In experiments on bulk InSe (P63/mmc), the band gap is 1.34 eV (12 K, photoluminescence). At the HSE06@PBE level, an ultrathin sheet of β-indium monoselenide (layer number N = 1) shows a calculated band-gap energy of 2.34 eV. According to DFT-LDA, the (1 1 0) surface of B1 hafnium carbide (t_film = 6.5 Å) has a calculated band-gap energy of 0.00 eV. At the optB88-vdW level, the (1 0 0) surface of CsScF4 (I-4m2) (t_film = 8.1 Å) shows a calculated band-gap energy of 6.30 eV. In the lab, bulk Sb2Te3 (tetradymite, R-3m) shows a band gap of 0.3 eV (298 K). At the HSE06+D3(BJ) level, an ultrathin sheet of antimony telluride (R-3m) (3L) shows a calculated band-gap energy of 0.41 eV. According to GGA-PBEsol, Si5GeN8 (I-4) has a calculated band-gap energy of 3.57 eV. At the HSE06 hybrid DFT level, Sc3B2Al3N8 (Pm) shows a calculated band-gap energy of 3.21 eV. At the GGA-PBE level, RuPd2Bi3 (R-3c) shows a calculated band-gap energy of 0.00 eV. According to GGA-PBE, Li2Ag5 (C2/m) has a calculated band-gap energy of 0.00 eV.